DFT results

ordered Ge₀.₂₅Si₀.₇₅O₂ in P2/m ((001)-plane biaxial strain: -1%) was studied in PBEsol, where its hole mass (harmonic mean over directions) equals 1.311 m_e.

A two-dimensional structure of ordered FeSe₀.₅Te₀.₅ was studied in PBE, where its largest spin moment on one atom equals 1.759 μB.

Within PBE, ordered CdSe₀.₅Te₀.₅ in P3m1 ((0001)-plane biaxial strain: +1.5%) is found to have a strain normal to the (0001) plane of -1.164 %.

Within MACE-MPA-0 (machine-learned potential), Pd₂Ni₂GeSi₃ in Pm ((010)-plane biaxial strain: -0.75%) is found to have an energy relative to the unstrained cell of 0.730 meV/atom and a mean in-plane stress, positive in tension of -1.101 GPa.

Gd3RuO7 in Cmcm was studied in PBE+U, where its net moment equals 0.0 μB/atom.

Within PBE, ordered W₀.₅Mo₀.₅N in P3̄m1 ((0001)-plane biaxial strain: -1%) is found to have a strain normal to the (0001) plane of 0.615 %.

Within PBEsol, L21 MnNi₂Si is found to have a volume of 11 Å³/atom.

Within r2SCAN, AgTaO₃ in Pm3̄m ((001) biaxial strain, ε_∥ = -3%, ε_⊥ = 0) (remark: doubtful) is found to have a hole mass (harmonic mean over directions) of 0.899 m_e.

Zr₃SiO₈ in Immm (fixed Sn₃SiO₈ cell) was studied in SCAN, where its hole mass (harmonic mean over directions) equals 1.676 m_e.

GdGa in Cmcm ((001)-plane biaxial strain: +1%) was studied in PBEsol, where its density of states within about 0.2 eV of the Fermi level equals 0.828 states/eV per atom, its mean Fermi velocity equals 2.889 10⁵ m/s, its spin polarisation near the Fermi level equals -3.34 %, its largest spin moment on one atom equals 6.919 μB, its energy relative to the unstrained cell equals 1.412 meV/atom and its mean in-plane stress, positive in tension equals 1.067 GPa. In experiments on unstrained GdGa (Cmcm), the ordered moment is 6.7 μB (for Gd, 3.6 K, neutron powder diffraction).

ordered AlAs₀.₅P₀.₅ in P3m1 ((101̄0)-plane biaxial strain: +3%) was studied in PBEsol, where its volume equals 23 Å³/atom.

HfZrTi₂Se₈ in P3m1 ((0001) biaxial strain, ε_∥ = +2%, ε_⊥ = 0) was studied in r²SCAN+D3(BJ), where its energy relative to the unstrained cell equals 7.851 meV/atom and its mean in-plane stress, positive in tension equals 2.700 GPa.

Li3Zn in Fm-3m was studied in PBEsol, where its density of states within about 0.2 eV of the Fermi level equals 0.452 states/eV per atom and its mean Fermi velocity equals 7.453 10⁵ m/s.

Within PBE, ZrPd₄AuZn₂ in R3̄m is found to have a lattice constant a of 4.508 Å, a lattice constant c of 22.10 Å, a density of 10.82 g/cm³, a mean distance to the nearest neighbour of 2.717 Å, a shortest distance from Zr to its first shell of neighbours of 2.669 Å and a longest distance from Zr to its first shell of neighbours of 2.756 Å.

Within PBE, ordered Hg₀.₂₅Cd₀.₇₅S in P3m1 (fixed HgZn₃S₄ cell) (remark: doubtful) is found to have a mean electronic relative permittivity of 6.865 and a long-wavelength refractive index (mean over directions) of 2.620.

Within PBEsol, smithsonite (ZnCO3) in R-3c (+0.75% biaxial strain in the (0001) plane) is found to have a mean electron mass of 0.67 m_e.

Within SCAN, B2 CdAg is found to have a density of states within about 0.2 eV of the Fermi level of 0.239 states/eV per atom and a mean Fermi velocity of 16.18 10⁵ m/s.

CdSnO2 in P4mm was studied in MACE-MPA-0 (machine-learned potential) (remark: doubtful: it includes the strain energy of another functional's geometry), where its energy of formation equals -1.1 eV/atom.

InFeSeTe in P3m1 was studied in r2SCAN, where its density of states within about 0.2 eV of the Fermi level equals 0.429 states/eV per atom, its spin polarisation near the Fermi level equals -50.59 % and its largest spin moment on one atom equals 2.854 μB.

Eu2Fe17C3 in R-3m was studied in PBE+U, where its lattice constant a equals 8.748 Å and its lattice constant c equals 12.41 Å.

MgCd₂ZnS₄ in Pmmm was studied in SevenNet-0 (machine-learned potential), where its volume equals 19 Å³/atom.

Ti₂Nb₂VN₅ in I4mm ((100)-plane biaxial strain: +2%) was studied in PBEsol, where its volume equals 10 Å³/atom.

Within PBE+U, NaAuCo₂O₃ in P2₁2₁2₁ is found to have an energy of formation of -1.1 eV/atom.

Within PBEsol, PbVO3 in P4mm (+1.6% biaxial strain in the (110) plane, other dimensions held) is found to have a net moment of 0.2 μB/atom.